* Ba2FeTaO6 (barium iron tantalate) (Fm-3m): r2SCAN net moment 0.00 μB/atom
* α-cristobalite GeO2 (P41212): LDA volume 13.6 Å³/atom; vs measured: GeO2 (P42/mnm): volume = 9.26 Å³/atom (diffraction)
* 6H-SiC (P63mc), +1.6% biaxial strain in the (0001) plane: mBJ mean electron mass 0.49 m_e; vs measured: unstrained SiC (6H, P63mc): electron mass = 0.61 m_e
* AgAl3 (P4/mmm), on the lattice of CuAl3: PBE (remark: without LO-TO splitting) top optical phonon 348 cm-1
* Sn2Ag3Ni3 (Pmm2), uniaxial strain ∥ [001]: -0.8%: PBE lattice constant a 4.470 Å, lattice constant b 5.696 Å, lattice constant c 5.080 Å, density 9.463 g/cm³, mean distance to the nearest neighbour 2.692 Å, shortest distance from Ni to its first shell of neighbours 2.629 Å
* In5Y2N7 (R-3m): PET-MAD-S 1.6 (machine-learned potential) energy of formation -0.55 eV/atom
* InCuPI (I2_12_12_1): revPBE (remark: doubtful: the differences between the cells may be largely numerical noise or rounding) hole mass (harmonic mean over directions) 0.228 m_e
* MnP (manganese monophosphide) (P6_3/mmc), at the lattice parameters of MnAs: PBEsol calculated band gap 0.00 eV; vs measured: unstrained MnP (Pnma): band gap = 0 eV (a metal, no gap)
* GaTlSSe, two-dimensional (2D) nanosheet: PBEsol calculated smallest direct gap 1.478 eV
* NaBiCl4 (sodium tetrachlorobismuthate), two-dimensional (2D) nanosheet, under an in-plane biaxial strain of +1%: PBEsol+D3 electron affinity 4.71 eV
* TaVSe4 (P-6m2): PBE+D3(BJ) net moment 0.15 μB/atom
* ordered Mg0.2Zn0.8O (R3m), -1.5% equibiaxial strain in (0001): PBE strain normal to the (0001) plane 1.148 %